Relaxed structures from a DFT study of Ni on Y's site in YF3 (Pnma)

They can include metastable forms and reference structures, such as a clean host or a free molecule. Learned potentials proposed many of the starting structures, and made any amorphous part.

A periodic cell (F72NiY23, charge +1, net moment 2 μB), relaxed in DD-RSH-CAM with forces of up to 0.10 eV/Å left:
96
Lattice="6.3732 -6.8609 4.3766 -6.3732 -6.8609 -4.3766 6.3732 0 -8.7532" pbc="T T T"
Y 2.334 -8.672 -10.658
F 1.057 -7.334 -9.328
F 2.881 -5.18 -9.332
Y 5.541 -8.459 -9.054
Y 5.46 -1.727 -8.948
Y 0.806 -5.17 -8.464
F 3.387 -8.593 -8.364
F 5.774 -10.875 -8.195
F 5.304 -6.381 -8.245
F 5.279 -3.881 -8.231
F -1.042 -6.48 -8.122
F 8.275 -10.908 -7.317
F 2.18 -10.765 -7.088
F 6.552 -8.517 -7.056
F 2.186 -6.433 -7.131
F 8.54 -6.391 -7.11
F 2.155 -3.893 -7.128
F 8.57 -3.9 -7.076
F 0.176 -8.581 -6.98
Y 4.113 -12.085 -6.854
F 6.503 -1.819 -6.926
Y 4.039 -5.147 -6.762
Y 2.36 -8.595 -6.337
Y 8.679 -8.52 -6.307
Y 2.315 -1.739 -6.316
F 6.236 -5.135 -6.178
F 4.285 -9.854 -6.107
F -0.201 -5.13 -6.129
F 4.244 -7.301 -6.031
F 4.202 -3.009 -6.009
F 4.175 -0.492 -5.965
F 6.048 -12.091 -5.92
F -2.204 -7.277 -5.945
F 7.391 -9.861 -5.001
F 1.039 -9.837 -4.951
F 1.027 -7.283 -4.924
F 7.398 -7.289 -4.939
F 0.996 -2.984 -4.886
F 7.437 -3.028 -4.884
F 3.092 -12.024 -4.78
F 3.006 -5.125 -4.772
F 9.456 -5.132 -4.763
Y 5.537 -8.593 -4.656
Y -0.827 -8.574 -4.639
F -5.121 -7.214 -4.649
Y 5.534 -1.729 -4.639
Y 0.918 -12.009 -4.209
Y 7.234 -5.157 -4.092
Y 0.821 -5.136 -4.125
F 3.354 -8.572 -4.032
F 9.665 -8.612 -3.982
F -2.952 -8.685 -3.914
F 3.363 -1.767 -3.915
F 5.318 -10.705 -3.789
F 11.588 -6.579 -3.804
F -1.092 -6.381 -3.835
F 5.33 -6.424 -3.831
F -1.096 -3.852 -3.814
F 5.344 -3.886 -3.838
F -0.93 -10.765 -3.715
F -4.368 -6.664 -3.039
F 2.14 -13.318 -2.775
F 2.154 -10.689 -2.82
F 2.17 -6.397 -2.764
F 8.525 -6.443 -2.732
F 2.131 -3.868 -2.7
F 6.536 -8.592 -2.625
F 0.138 -8.49 -2.6
Y 4.001 -12.001 -2.512
Y 4.038 -5.131 -2.458
Y -2.359 -5.141 -2.442
F 0.161 -1.642 -2.437
Y 2.376 -8.504 -2.032
Y 2.385 -1.747 -1.93
F -0.207 -5.114 -1.784
F 6.216 -5.15 -1.789
F -2.247 -7.272 -1.676
F -2.303 -3.035 -1.672
F -2.075 -9.89 -1.556
F 4.183 -9.827 -1.619
F 4.236 -7.273 -1.599
F 4.26 -3.004 -1.627
F 0.13 -11.979 -1.48
F 2.673 -11.903 -0.558
F 1.109 -9.667 -0.628
F 7.385 -7.325 -0.56
F 1.045 -7.204 -0.587
F 1.041 -2.943 -0.481
F 3.053 -5.121 -0.399
Y 5.505 -8.562 -0.206
Ni 1.008 -11.446 -0.034
Y 0.85 -5.108 0.267
F 3.35 -8.57 0.461
F 5.425 -6.394 0.663
Y 4.055 -5.158 1.965
F 4.204 -7.315 2.733

A periodic cell (F72NiY23, charge +1, net moment 4 μB), relaxed in DD-RSH-CAM with forces of up to 0.11 eV/Å left:
96
Lattice="6.3732 -6.8609 4.3766 -6.3732 -6.8609 -4.3766 6.3732 0 -8.7532" pbc="T T T"
Y 2.329 -8.682 -10.655
F 1.061 -7.332 -9.331
F 2.886 -5.177 -9.331
Y 5.522 -8.469 -9.043
Y 5.467 -1.721 -8.95
Y 0.813 -5.167 -8.469
F 3.376 -8.594 -8.362
F 5.713 -10.859 -8.209
F 5.3 -6.385 -8.247
F 5.284 -3.881 -8.229
F -1.036 -6.476 -8.125
F 8.335 -10.899 -7.305
F 2.179 -10.762 -7.086
F 6.555 -8.528 -7.058
F 2.187 -6.43 -7.127
F 8.543 -6.399 -7.113
F 2.16 -3.892 -7.128
F 8.569 -3.906 -7.078
F 0.174 -8.581 -6.974
Y 4.115 -12.072 -6.858
F 6.503 -1.816 -6.923
Y 4.044 -5.145 -6.763
Y 2.358 -8.594 -6.33
Y 8.685 -8.535 -6.308
Y 2.322 -1.734 -6.317
F 6.239 -5.139 -6.18
F 4.278 -9.848 -6.096
F -0.191 -5.132 -6.135
F 4.246 -7.301 -6.029
F 4.204 -3.006 -6.007
F 4.178 -0.485 -5.964
F 6.059 -12.083 -5.931
F -2.197 -7.282 -5.949
F 7.392 -9.861 -4.997
F 1.04 -9.836 -4.941
F 1.029 -7.287 -4.917
F 7.399 -7.292 -4.941
F 1.002 -2.981 -4.892
F 7.434 -3.028 -4.883
F 3.086 -12.015 -4.772
F 3.012 -5.126 -4.766
F 9.448 -5.133 -4.767
Y 5.54 -8.593 -4.655
F -5.14 -7.185 -4.661
Y -0.833 -8.576 -4.63
Y 5.535 -1.726 -4.639
Y 0.908 -12.01 -4.198
Y 7.237 -5.159 -4.091
Y 0.824 -5.133 -4.126
F 3.35 -8.57 -4.022
F 9.667 -8.608 -3.986
F -2.965 -8.668 -3.913
F 3.362 -1.762 -3.913
F 5.322 -10.705 -3.789
F 11.596 -6.569 -3.804
F -1.081 -6.382 -3.828
F 5.33 -6.423 -3.831
F 5.344 -3.885 -3.838
F -1.081 -3.847 -3.814
F -0.944 -10.762 -3.731
F -4.41 -6.646 -3.04
F 2.138 -13.313 -2.766
F 2.139 -10.694 -2.79
F 2.166 -6.396 -2.758
F 8.528 -6.439 -2.731
F 2.132 -3.865 -2.702
F 6.54 -8.588 -2.625
F 0.138 -8.51 -2.583
Y 4.006 -12.002 -2.509
Y 4.039 -5.125 -2.456
Y -2.348 -5.125 -2.442
F 0.163 -1.638 -2.443
Y 2.377 -8.501 -2.024
Y 2.38 -1.74 -1.924
F -0.197 -5.116 -1.778
F 6.222 -5.148 -1.792
F -2.263 -7.269 -1.677
F -2.27 -3.024 -1.665
F -2.087 -9.883 -1.564
F 4.185 -9.821 -1.623
F 4.234 -7.273 -1.607
F 4.255 -3.001 -1.625
F 0.055 -12.004 -1.543
F 1.104 -9.723 -0.61
F 7.389 -7.322 -0.559
F 1.04 -7.233 -0.579
F 2.748 -11.927 -0.55
F 1.042 -2.939 -0.478
F 3.049 -5.125 -0.399
Y 5.506 -8.56 -0.211
Ni 1.005 -11.469 -0.069
Y 0.851 -5.116 0.272
F 3.346 -8.576 0.45
F 5.411 -6.401 0.636
Y 4.066 -5.164 1.967
F 4.208 -7.319 2.73

A periodic cell (F72NiY23, net moment 1 μB), relaxed in DD-RSH-CAM with forces of up to 0.18 eV/Å left:
96
Lattice="6.3732 -6.8609 4.3766 -6.3732 -6.8609 -4.3766 6.3732 0 -8.7532" pbc="T T T"
F 2.29 -6.513 -11.453
Y 2.353 -8.561 -10.677
F 1.037 -7.317 -9.259
F 2.992 -5.164 -9.139
Y 5.561 -8.498 -9.006
Y 5.551 -1.682 -8.97
Y 0.805 -5.167 -8.445
F 3.391 -8.57 -8.331
F 5.766 -10.852 -8.167
F 5.354 -6.393 -8.2
F 5.318 -3.869 -8.22
F -1.069 -6.467 -8.127
F 8.271 -10.877 -7.331
F 2.173 -10.746 -7.098
F 2.156 -6.43 -7.09
F 8.551 -6.387 -7.092
F 2.131 -3.873 -7.105
F 8.582 -3.872 -7.081
F 0.149 -8.573 -6.964
F 6.568 -8.522 -7.003
Y 4.106 -12.068 -6.851
F 6.526 -1.768 -6.914
Y 4.027 -5.133 -6.809
Y 2.352 -8.582 -6.327
Y 8.718 -8.526 -6.277
Y 2.32 -1.732 -6.316
F 6.229 -5.123 -6.16
F 4.284 -9.842 -6.106
F -0.21 -5.147 -6.141
F -2.232 -7.268 -5.965
F 4.241 -7.291 -6.032
F 4.209 -3.002 -6.023
F 4.175 -0.476 -5.973
F 6.04 -12.074 -5.903
F 7.407 -9.868 -4.982
F 1.033 -9.839 -4.965
F 1.024 -7.284 -4.919
F 7.409 -7.282 -4.928
F 0.976 -3.008 -4.926
F 7.439 -2.997 -4.89
F 3.083 -12.002 -4.802
F 3.007 -5.129 -4.788
F 9.447 -5.133 -4.761
Y -0.846 -8.566 -4.652
Y 5.543 -8.588 -4.667
Y 5.529 -1.719 -4.642
Y 0.901 -12.006 -4.224
Y 0.797 -5.134 -4.111
Y 7.23 -5.13 -4.11
F 3.356 -8.571 -4.039
F 9.676 -8.585 -3.984
F 3.34 -1.754 -3.954
F -2.945 -8.653 -3.896
F 5.313 -10.701 -3.784
F 11.582 -6.541 -3.788
F -1.092 -6.414 -3.837
F 5.336 -6.415 -3.837
F -1.14 -3.907 -3.846
F 5.341 -3.864 -3.84
F -0.941 -10.755 -3.73
F 2.135 -13.299 -2.838
F 2.141 -10.693 -2.832
F 2.168 -6.402 -2.768
F 8.517 -6.421 -2.731
F 2.135 -3.878 -2.739
F 6.535 -8.59 -2.648
F 0.174 -8.517 -2.635
F 0.114 -1.798 -2.617
Y 3.98 -12.005 -2.505
Y 4.025 -5.115 -2.472
Y -2.382 -5.198 -2.388
Y 2.36 -8.51 -2.037
Y 2.304 -1.721 -1.929
F -0.171 -5.152 -1.799
F 6.206 -5.133 -1.805
F -2.308 -3.051 -1.669
F 4.155 -9.844 -1.627
F -2.078 -7.316 -1.598
F 4.229 -7.28 -1.622
F 4.228 -2.993 -1.628
F 0.094 -11.96 -1.467
F -2.069 -9.892 -1.534
F 2.605 -11.964 -0.581
F 1.107 -9.697 -0.632
F 7.365 -7.323 -0.591
F 1.058 -7.233 -0.576
F 1.038 -0.608 -0.566
F 1.048 -3.06 -0.538
F 3.069 -5.14 -0.401
Y 5.492 -8.594 -0.234
Ni 0.984 -11.465 -0.014
Y 0.866 -5.116 0.267
F 3.345 -8.564 0.46
F 5.425 -6.388 0.654
Y 4.061 -5.133 1.965
F 4.234 -7.305 2.728

A periodic cell (F72NiY23, net moment 3 μB), relaxed in DD-RSH-CAM:
96
Lattice="6.3732 -6.8609 4.3766 -6.3732 -6.8609 -4.3766 6.3732 0 -8.7532" pbc="T T T"
F 2.277 -6.5 -11.46
Y 2.353 -8.558 -10.675
F 1.038 -7.315 -9.261
F 3.001 -5.161 -9.132
Y 5.545 -8.506 -8.99
Y 5.551 -1.679 -8.969
Y 0.807 -5.167 -8.448
F 3.379 -8.568 -8.333
F 5.712 -10.835 -8.173
F 5.354 -6.395 -8.198
F 5.324 -3.869 -8.218
F -1.066 -6.467 -8.131
F 8.329 -10.857 -7.31
F 2.174 -10.743 -7.097
F 2.153 -6.428 -7.086
F 8.555 -6.393 -7.094
F 2.131 -3.872 -7.103
F 8.582 -3.873 -7.084
F 0.147 -8.573 -6.962
F 6.57 -8.531 -6.998
Y 4.107 -12.064 -6.854
F 6.529 -1.763 -6.916
Y 4.027 -5.132 -6.813
Y 2.349 -8.58 -6.322
Y 8.727 -8.539 -6.275
Y 2.321 -1.727 -6.315
F 6.23 -5.124 -6.159
F 4.279 -9.837 -6.101
F -0.205 -5.147 -6.147
F -2.228 -7.276 -5.968
F 4.241 -7.292 -6.034
F 4.208 -3 -6.025
F 4.177 -0.473 -5.972
F 6.052 -12.068 -5.911
F 7.409 -9.871 -4.978
F 1.031 -9.84 -4.96
F 1.023 -7.288 -4.915
F 7.411 -7.285 -4.929
F 0.974 -3.005 -4.928
F 7.438 -2.996 -4.892
F 3.077 -11.996 -4.798
F 3.008 -5.129 -4.786
F 9.446 -5.131 -4.762
Y 5.547 -8.582 -4.669
Y -0.85 -8.566 -4.648
Y 5.529 -1.718 -4.646
Y 0.892 -12.009 -4.222
Y 0.796 -5.135 -4.112
Y 7.233 -5.134 -4.11
F 3.352 -8.569 -4.035
F 9.674 -8.583 -3.987
F 3.335 -1.753 -3.956
F -2.948 -8.647 -3.893
F 5.315 -10.698 -3.786
F 11.603 -6.529 -3.787
F -1.09 -6.413 -3.833
F 5.335 -6.414 -3.837
F -1.133 -3.905 -3.842
F 5.34 -3.865 -3.841
F -0.952 -10.753 -3.743
F 2.129 -13.297 -2.833
F 2.13 -10.695 -2.816
F 2.163 -6.4 -2.766
F 8.519 -6.419 -2.729
F 2.133 -3.874 -2.742
F 6.534 -8.588 -2.646
F 0.179 -8.536 -2.626
F 0.122 -1.788 -2.617
Y 3.983 -12.009 -2.507
Y 4.021 -5.115 -2.475
Y -2.38 -5.194 -2.383
Y 2.36 -8.506 -2.037
Y 2.304 -1.716 -1.93
F -0.169 -5.153 -1.793
F 6.207 -5.131 -1.808
F -2.277 -3.043 -1.654
F 4.153 -9.841 -1.629
F -2.08 -7.315 -1.594
F 4.224 -7.28 -1.626
F 4.221 -2.994 -1.626
F 0.024 -11.976 -1.524
F -2.079 -9.884 -1.537
F 2.676 -11.987 -0.581
F 1.104 -9.74 -0.618
F 1.054 -7.261 -0.571
F 7.366 -7.322 -0.592
F 1.04 -0.579 -0.56
F 1.049 -3.049 -0.537
F 3.061 -5.143 -0.406
Y 5.491 -8.589 -0.233
Ni 0.99 -11.491 -0.039
Y 0.867 -5.122 0.273
F 3.346 -8.567 0.458
F 5.413 -6.391 0.635
Y 4.066 -5.138 1.969
F 4.239 -7.308 2.729

A periodic cell (F72NiY23, charge -3), relaxed in DD-RSH-CAM with forces of up to 0.22 eV/Å left:
96
Lattice="6.3732 -6.8609 4.3766 -6.3732 -6.8609 -4.3766 6.3732 0 -8.7532" pbc="T T T"
F 2.241 -6.477 -11.372
Y 2.316 -8.506 -10.712
F 1.005 -7.306 -9.257
F 3.04 -5.134 -9.095
Y 5.565 -8.575 -9.042
Y 5.547 -1.681 -8.996
Y 0.825 -5.145 -8.505
F 3.349 -8.527 -8.311
F 5.349 -6.409 -8.171
F 5.34 -3.864 -8.174
F 5.252 -10.608 -8.074
F -1.023 -6.448 -8.093
F 2.16 -10.724 -7.125
F 2.13 -6.423 -7.106
F 8.506 -6.428 -7.131
F 2.122 -3.874 -7.11
F 8.51 -3.866 -7.142
F 8.639 -10.623 -6.99
F 0.169 -8.616 -6.967
F 6.491 -8.509 -6.919
Y 4.01 -5.146 -6.864
F 6.481 -1.768 -6.894
Y 4.058 -12.043 -6.843
Y 2.353 -8.579 -6.316
Y 8.73 -8.59 -6.323
Y 2.336 -1.725 -6.344
F -0.123 -5.141 -6.109
F 6.167 -5.133 -6.115
F 4.188 -9.823 -5.961
F -2.087 -7.353 -5.974
F 4.198 -7.276 -6.007
F 4.192 -3.001 -6.023
F 5.985 -12.034 -5.894
F 4.11 -0.472 -5.851
F 1.066 -2.977 -4.96
F 3.019 -11.976 -4.854
F 1.058 -9.861 -4.933
F 7.364 -9.846 -4.904
F 1.06 -7.322 -4.943
F 7.397 -7.294 -4.911
F 7.402 -2.983 -4.9
F 3.022 -5.137 -4.806
F 9.273 -5.141 -4.823
Y 5.526 -8.574 -4.66
F -2.951 -5.15 -4.707
Y -0.822 -8.593 -4.616
Y 5.514 -1.715 -4.624
Y 0.905 -12.031 -4.16
Y 0.838 -5.135 -4.078
Y 7.204 -5.139 -4.116
F -3.001 -8.6 -3.983
F 3.357 -8.558 -3.961
F 9.631 -8.649 -4.004
F 3.39 -1.807 -3.888
F -1.005 -10.725 -3.813
F -0.943 -6.467 -3.799
F 5.323 -6.418 -3.842
F 5.317 -3.865 -3.835
F -0.954 -3.815 -3.818
F 5.34 -10.701 -3.733
F 11.384 -6.707 -3.645
F 2.334 -13.336 -2.814
F 2.166 -6.423 -2.786
F 8.511 -6.434 -2.751
F 2.17 -3.866 -2.761
F 2.214 -10.722 -2.743
F 0.237 -1.685 -2.689
F 0.195 -8.593 -2.619
F 6.527 -8.545 -2.604
Y -2.428 -5.13 -2.542
Y 4.023 -5.146 -2.458
Y 4.055 -12.005 -2.354
F 0.143 -12.364 -2.183
Y 2.361 -8.562 -1.903
Y 2.358 -1.706 -1.873
F -0.154 -5.121 -1.813
F 6.235 -5.135 -1.835
F -2.267 -9.724 -1.677
F 4.225 -7.292 -1.703
F 4.248 -9.807 -1.617
F -2.064 -7.27 -1.611
F 4.252 -3.034 -1.613
F -2.045 -2.948 -1.631
Ni -0.371 -11.541 -0.687
F 7.445 -7.299 -0.576
F 1.015 -7.173 -0.622
F 1.023 -3.067 -0.59
F 2.96 -5.14 -0.524
F 1.049 -0.64 -0.522
F 1.154 -9.554 -0.45
Y 5.547 -8.547 -0.266
Y 0.849 -5.134 0.246
F 3.418 -8.506 0.413
F 5.274 -6.412 0.377
Y 4.085 -5.123 1.989
F 4.23 -7.302 2.706

A periodic cell (F72NiY23, charge -3), relaxed in DD-RSH-CAM with forces of up to 0.20 eV/Å left:
96
Lattice="6.3732 -6.8609 4.3766 -6.3732 -6.8609 -4.3766 6.3732 0 -8.7532" pbc="T T T"
F 2.243 -6.49 -11.374
Y 2.331 -8.524 -10.702
F 1.007 -7.305 -9.26
F 3.04 -5.133 -9.093
Y 5.535 -8.542 -9
Y 5.556 -1.683 -8.995
Y 0.822 -5.143 -8.502
F 3.326 -8.506 -8.312
F 5.352 -6.401 -8.168
F 5.352 -3.861 -8.171
F -1.023 -6.452 -8.098
F 5.211 -10.497 -7.979
F 2.155 -10.718 -7.125
F 2.127 -6.412 -7.101
F 8.515 -6.436 -7.122
F 2.125 -3.867 -7.114
F 8.532 -3.861 -7.141
F 8.628 -10.618 -6.993
F 0.163 -8.616 -6.971
Y 4.06 -12.023 -6.852
F 6.507 -8.487 -6.904
Y 4.014 -5.137 -6.866
F 6.492 -1.762 -6.902
Y 2.342 -8.57 -6.309
Y 8.738 -8.583 -6.302
Y 2.332 -1.725 -6.344
F -0.126 -5.142 -6.11
F 6.171 -5.134 -6.115
F -2.087 -7.355 -5.965
F 4.197 -7.272 -6.01
F 4.192 -2.998 -6.031
F 5.991 -12.031 -5.901
F 4.153 -9.811 -5.907
F 4.124 -0.477 -5.88
F 1.058 -2.977 -4.964
F 3.028 -11.981 -4.864
F 1.055 -9.859 -4.938
F 7.364 -9.841 -4.9
F 1.048 -7.315 -4.946
F 7.401 -7.295 -4.89
F 7.404 -2.983 -4.906
F 3.019 -5.139 -4.806
F 9.278 -5.142 -4.822
F -2.978 -5.148 -4.71
Y -0.825 -8.596 -4.615
Y 5.519 -8.571 -4.65
Y 5.517 -1.716 -4.63
Y 0.908 -12.036 -4.19
Y 0.83 -5.134 -4.08
Y 7.206 -5.136 -4.12
F -2.999 -8.604 -3.974
F 9.643 -8.631 -4.003
F 3.34 -8.537 -3.945
F 3.399 -1.807 -3.896
F -1.001 -10.72 -3.82
F -0.956 -6.461 -3.795
F 5.318 -6.419 -3.848
F 5.314 -3.865 -3.844
F -0.965 -3.821 -3.818
F 5.341 -10.703 -3.729
F 11.438 -6.66 -3.675
F 2.357 -13.347 -2.835
F 2.145 -6.427 -2.783
F 2.163 -3.863 -2.77
F 2.212 -10.728 -2.749
F 8.514 -6.428 -2.744
F 0.236 -1.69 -2.694
F 0.198 -8.591 -2.627
F 6.517 -8.544 -2.599
Y 4.013 -5.151 -2.467
Y -2.435 -5.13 -2.538
Y 4.053 -12.009 -2.357
F 0.152 -12.386 -2.254
Y 2.347 -8.581 -1.903
F 6.233 -5.136 -1.856
Y 2.357 -1.702 -1.889
F -0.155 -5.13 -1.799
F 4.208 -7.308 -1.716
F 4.241 -9.815 -1.615
F -2.219 -9.745 -1.647
F -2.073 -7.273 -1.609
F -2.049 -2.957 -1.627
F 4.244 -3.034 -1.617
Ni -0.2 -11.54 -0.575
F 7.441 -7.303 -0.584
F 1.019 -7.219 -0.597
F 2.934 -5.147 -0.561
F 1.027 -3.059 -0.59
F 1.072 -9.652 -0.497
F 1.05 -0.627 -0.537
Y 5.537 -8.548 -0.267
F 5.251 -6.425 0.338
Y 0.868 -5.135 0.261
F 3.379 -8.531 0.396
Y 4.125 -5.146 1.986
F 4.247 -7.321 2.702
